Calculated properties

Calculations on ZnMgGeO4 (Cmc21) with r2SCAN yield a calculated density of 5.641 g/cm3, an average nearest-neighbor distance of 1.933 Å, a lattice constant a of 2.860 Å, a b of 9.615 Å, a lattice parameter c of 9.691 Å and an average bond length from Mg to its 4 closest atoms of 2.064 Å. Calculations on La4Se3O4 (Amm2) with r2SCAN yield a lowest Γ-point phonon frequency excluding acoustic modes (imaginary reported as negative) of 39.02 cm⁻¹ and a zero-frequency electronic refractive index (directional average) of 2.760. With r2SCAN, we obtain for BeLiP (P-6m2) an E_form of -0.59 eV per atom. With PBEsol, we obtain for HfAg5 (P4/mmm) a density of states within about 0.4 eV of the Fermi energy of 0.499 states/eV per atom and a highest phonon frequency at q = 0 for the cell used in the calculation of 175.3 cm⁻¹. With HSEsol, we obtain for GeSi3C6 (Cm) (at 10 GPa) a density of states within about 0.2 eV of the Fermi energy of 0.106 states/eV per atom. With PBEsol, we obtain for InPdCuLa (R3m) a mean atomic volume of 21.0 Å³ per atom. With LDA, we obtain for AgPt2Pd2La (Imm2) a density of states within about 0.4 eV of the Fermi energy of 0.646 states/eV per atom. Calculations on CaGe2Al2 (P4/nmm) with BEEF-vdW yield an E_form of -0.21 eV per atom. With PBEsol+DMFT, we obtain for Al9NiTi2 (P-1) a largest persistent d-electron local moment in the paramagnet of 0.171 Bohr magnetons, a max. d-shell μ_inst of 1.686 Bohr magnetons and a quasiparticle mass enhancement of 1.122. With PBEsol, we obtain for InMgBr3 (Pm-3m) a mean atomic volume of 28.5 Å³ per atom. In the lab, InMgBr3 (Pnma) shows a volume of 28.69 Å³/atom (diffraction). With rVV10, we obtain for GeSSe (P3m1) a lowest Γ-point phonon frequency excluding acoustic modes (imaginary reported as negative) of 20.19 cm⁻¹. Calculations on Be2Si2P3Sb (C2) with r2SCAN yield a harmonic average of the effective mass of holes over crystal directions of 0.293 mₑ. Calculations on Sn2Be2P3Sb (C2) with r2SCAN yield an E_form of -0.19 eV per atom. With r2SCAN+rVV10, we obtain for MoVS4 (Amm2) a density of states within about 0.2 eV of the Fermi energy of 0.457 states/eV per atom. With AM05, we obtain for Hg2ZnMgO4 (P-1) a CBM effective mass of 0.46 mₑ. Calculations on ordered Sn0.5Ge0.2Si0.3 (Imm2) with PBEsol yield a lowest Γ-point phonon frequency excluding acoustic modes (imaginary reported as negative) of 29.63 cm⁻¹.